{"compound": "Ba2ScO3F", "space_group": "P4/nmm", "system": "-2.4% uniaxial strain along [001], other dimensions held", "method": "HSEsol", "calculated smallest direct gap [eV]": 5.242, "energy relative to the unstrained cell [meV/atom]": 4.461, "uniaxial stress, positive in tension [GPa]": -3.881}
{"compound": "GaAlB2Sb4", "space_group": "Amm2", "method": "HSE06 hybrid DFT", "calculated smallest direct gap [eV]": 0.478}
{"compound": "CH5NO2", "space_group": "Pc", "system": "at 4 GPa", "method": "DD-RSH-CAM", "calculated smallest direct gap [eV]": 9.054}
{"compound": "MgSe", "space_group": "F4̄3m", "system": "at the lattice parameters of MgPo", "experiment": "unstrained MgSe (zinc blende, F-43m): band gap 4.05 eV (300 K)", "method": "DD-RSH-CAM", "calculated smallest direct gap [eV]": 2.894}
{"compound": "InGa2Sb3", "space_group": "I-4m2", "system": "at 3 GPa", "method": "revTPSS", "calculated smallest direct gap [eV]": 0.234}
{"compound": "NaRhTe₂", "space_group": "R3̄m", "method": "DFT (PBEsol)", "calculated smallest direct gap [eV]": 0.576}
{"compound": "Cd₅SSeTe₃", "space_group": "R3m", "system": "+0.8% strain applied along the [0001] axis", "method": "HSE06 hybrid DFT", "calculated smallest direct gap [eV]": 0.949, "energy relative to the unstrained cell [meV/atom]": 0.370, "uniaxial stress, positive in tension [GPa]": 0.467}
{"compound": "YAgF₄", "space_group": "P4/mmm", "system": "at the lattice parameters of LaAgF₄", "method": "PBE0-1/3", "calculated smallest direct gap [eV]": 6.435, "median energy of the optical transitions [eV]": 14.95}
{"compound": "CsMgZn3As3", "space_group": "Pmm2", "method": "HSE06 hybrid DFT", "calculated smallest direct gap [eV]": 1.051}
{"compound": "NaAgTiF₆", "space_group": "P312", "method": "HSE06 hybrid DFT", "calculated smallest direct gap [eV]": 4.747, "shear modulus (Hill average) [GPa]": 8.47, "Young's modulus (Hill average) [GPa]": 22.92, "elastic constant C11 [GPa]": 49.50, "elastic constant C12 [GPa]": 30.58, "elastic constant C13 [GPa]": 13.12}
{"compound": "MgZnO2", "space_group": "P4/nmm", "system": "+1.5% uniaxial strain along [100]", "experiment": "MgZnO2 (alloy, P63mc): band gap 4.5 eV (film)", "method": "revM11", "calculated smallest direct gap [eV]": 10.70}
{"compound": "KCaBiI6", "space_group": "P312", "system": "-0.8% biaxial strain in the (0001) plane", "method": "DD-RSH-CAM", "calculated smallest direct gap [eV]": 4.566}